{"formula": "rucklidgeite (PbBi2Te4)", "sg": "R-3m", "xc": "SCAN+rVV10", "volume [Å³/atom]": 34.1}
{"formula": "WAlN2", "sg": "P3m1, trigonal", "xc": "PET-MAD-S 1.6 (machine-learned potential)", "volume [Å³/atom]": 11.0}
{"formula": "CaMgZn2Al2", "sg": "P-3m1, trigonal", "xc": "r²SCAN", "volume [Å³/atom]": 19.8}
{"formula": "Y2H2SeS3", "sg": "Pm, monoclinic", "xc": "MACE-MPA-0+D3(BJ) (machine-learned potential)", "volume [Å³/atom]": 21.4}
{"formula": "RbBeCl3", "sg": "Cmc2_1, orthorhombic", "xc": "r2SCAN-L", "volume [Å³/atom]": 25.7}
{"formula": "IrSnTe", "sg": "P21/c", "xc": "GGA-PBEsol", "volume [Å³/atom]": 22.2}
{"formula": "Nb2Ni4Al3Ge3", "sg": "I4/mmm, tetragonal", "xc": "r2SCAN+rVV10", "volume [Å³/atom]": 13.3}
{"formula": "Ni3In", "sg": "Pm-3m, cubic", "xc": "HSE12", "volume [Å³/atom]": 13.0}
{"formula": "HgB2Si8N8", "sg": "P-3m1, trigonal", "xc": "PBEsol+D3(BJ)", "volume [Å³/atom]": 18.2}
{"formula": "ScPtGa", "sg": "P-62m, hexagonal", "xc": "HSE", "volume [Å³/atom]": 17.3}
{"formula": "CsAuHgTe2", "sg": "Cmme, orthorhombic", "xc": "optB88-vdW", "volume [Å³/atom]": 38.3}
{"formula": "B2 YIn", "sg": "Pm-3m, cubic", "lab value": "volume = 27.65 Å³/atom (diffraction)", "xc": "mBEEF", "volume [Å³/atom]": 26.7}
{"formula": "NbReSSe3", "sg": "P3m1, trigonal", "xc": "r2SCAN+D3(BJ)", "volume [Å³/atom]": 20.4}
{"formula": "CaHg2Cd2S5", "sg": "Imm2, orthorhombic", "xc": "GGA-PBEsol", "volume [Å³/atom]": 26.0}
{"formula": "MnNi2Al", "sg": "Fm-3m", "xc": "r²SCAN", "volume [Å³/atom]": 12.0}
{"formula": "CdMg4S4Se", "sg": "I-4m2, tetragonal", "xc": "r²SCAN", "volume [Å³/atom]": 23.9}
{"formula": "Y2SeSCl2", "sg": "Pmm2, orthorhombic", "xc": "HSE06+D3", "volume [Å³/atom]": 28.2}
{"formula": "PbB2SnO6", "sg": "R-3, rhombohedral", "xc": "r²SCAN", "volume [Å³/atom]": 12.1}
{"formula": "Sr3NiO4", "sg": "R-3c, rhombohedral", "xc": "PET-OMat-S (machine-learned potential)", "volume [Å³/atom]": 16.0}
{"formula": "Li2PdAl", "sg": "F-43m, cubic", "lab value": "volume = 13.72 Å³/atom (diffraction)", "xc": "GGA-PBEsol", "volume [Å³/atom]": 13.7}
{"formula": "Cd4SSeTe2", "sg": "P-42m", "xc": "Stillinger-Weber (force field)", "volume [Å³/atom]": 29.9}
{"formula": "Ni3InSn2", "sg": "P6/mmm, hexagonal", "xc": "r²SCAN", "volume [Å³/atom]": 17.0}
{"formula": "ZnInAlSe4", "sg": "I-4, tetragonal", "xc": "PET-OMAD-S (machine-learned potential)", "volume [Å³/atom]": 25.2}
{"formula": "monoclinic NiP2", "sg": "C2/c", "case": "+1.5% biaxial strain in the (010) plane", "lab value": "unstrained NiP2 (C2/c): volume = 14.59 Å³/atom (diffraction)", "xc": "vdW-DF-cx", "volume [Å³/atom]": 14.8}